With PET-OMat-S (machine-learned potential), we obtain for trigonal Ga₂AlBN₄ in P3m1 a volume of 10.1 Å³/atom.
With DD-RSH-CAM, we obtain for orthorhombic MgGeO₃ in Pmma a computed band gap of 5.53 eV. In the lab, MgGeO3 (Pbca) shows an optical gap of 5.68 eV (polycrystal, 295 K, diffuse reflectance).
Calculations on tetragonal Hf₂Ge in I4/mcm (+3% uniaxial strain along [100]) with r²SCAN yield a phonon-limited resistivity at 300 K of 24.9 μΩ cm. In the lab, unstrained Hf2Ge (I4/mcm) shows a resistivity of 40 μΩ cm (polycrystal, 293 K, four-probe).
Calculations on SnGeSi in P3m1 with optB88-vdW yield a formation energy of 0.10 eV/atom.
With HSE06, we obtain for RuCo2Ag in P3m1 (remark: doubtful: it includes the strain energy of another functional's geometry) a formation energy of 0.20 eV/atom.
With r²SCAN-L, we obtain for Ti2NiAu in P4mm a density of states within about 0.2 eV of the Fermi level of 0.722 states/eV per atom and a mean Fermi velocity of 2.960 10⁵ m/s.
Calculations on monoclinic Ba₄SbICl₄ in Cm with r²SCAN yield a long-wavelength refractive index (mean over directions) of 1.966.
With HSE06, we obtain for rhombohedral In₄AlAs₄Sb in R3m a mean electron effective mass of 0.03 m_e.
Calculations on orthorhombic ZnY₂O₄ in Cmcm with MACE-MPA-0 (machine-learned potential) (remark: without LO-TO splitting) yield a highest zone-center phonon frequency of 536 cm-1.
Calculations on LiRh2Ga in Fm-3m (on the lattice of LiRh2Al) with r²SCAN (remark: without LO-TO splitting) yield a highest zone-center phonon frequency of 449 cm-1.
Calculations on orthorhombic Ta₂NbSnS₈ in Pmm2 with r²SCAN+rVV10 yield a formation energy of -0.96 eV/atom.
Calculations on rhombohedral CsAgBr₂ in R3̄m with AFQMC yield a cohesive energy of 2.814 eV/atom.
Calculations on rhombohedral Zr₂C in R3̄m with LDA yield a density of states within about 0.2 eV of the Fermi level of 0.487 states/eV per atom and a mean Fermi velocity of 4.030 10⁵ m/s.
Calculations on Al2In2PAsSb2 in Cm with r²SCAN yield a density of 4.689 g/cm³, a mean distance to the nearest neighbour of 2.543 Å, a lattice constant a of 14.29 Å, a lattice constant b of 4.279 Å, a lattice constant c of 7.443 Å and a β of the conventional cell of 99.91 °.
With LDA, we obtain for rhombohedral CsInBr₂ in R3̄m a computed band gap of 2.23 eV.
Calculations on monoclinic Zr₂CoNi in P2₁/m (+1% biaxial strain in the (001) plane) with LDA yield a density of states within about 0.2 eV of the Fermi level of 0.787 states/eV per atom, an energy relative to the unstrained cell of 1.655 meV/atom and a mean in-plane stress, positive in tension of 1.702 GPa.
With r²SCAN, we obtain for hexagonal Sc₂GeS in P6₃/mmc a density of 4.083 g/cm³, a mean distance to the nearest neighbour of 2.691 Å, a lattice constant a of 3.764 Å, a lattice constant c of 12.90 Å and a mean distance from the S site to its 6 nearest neighbours of 2.738 Å.
With LDA, we obtain for NiAs-type ScTe (+3% uniaxial strain along [11-20], other dimensions held) a lowest optical phonon at the zone centre (negative if imaginary) of 119.5 cm⁻¹.
Calculations on tetragonal Sr₂OPo in P4/nmm (+3% shear strain between [001] and [110]) with RS-DDH yield a computed smallest direct gap of 2.946 eV.
Calculations on hexagonal ZnTe in P6₄22 (-2.4% biaxial strain in the (11-20) plane) with PBEsol (remark: without LO-TO splitting) yield a highest zone-center phonon frequency of 217 cm-1. Experiment gives unstrained ZnTe (F-43m) a highest zone-centre phonon of 176.8 cm⁻¹ (inelastic neutron scattering at room temperature).
Calculations on cubic Zr₆AuSn in Pm3̄ with r²SCAN yield a density of states within about 0.2 eV of the Fermi level of 0.552 states/eV per atom.
Calculations on tetragonal KLi₂CuO₂ in I4/mmm with PBEsol (remark: doubtful) yield a mean electron effective mass of 0.84 m_e.
Calculations on HfRh2Ga in I4/mmm with PBEsol (remark: without LO-TO splitting) yield a highest zone-center phonon frequency of 197 cm-1.
With mBEEF, we obtain for trigonal HgBiSb in P3m1 a density of states within about 0.4 eV of the Fermi level of 0.339 states/eV per atom and an energy of mixing from HgSb2 and HgBi2 in the P-3m1 structure of 2.211 meV/atom.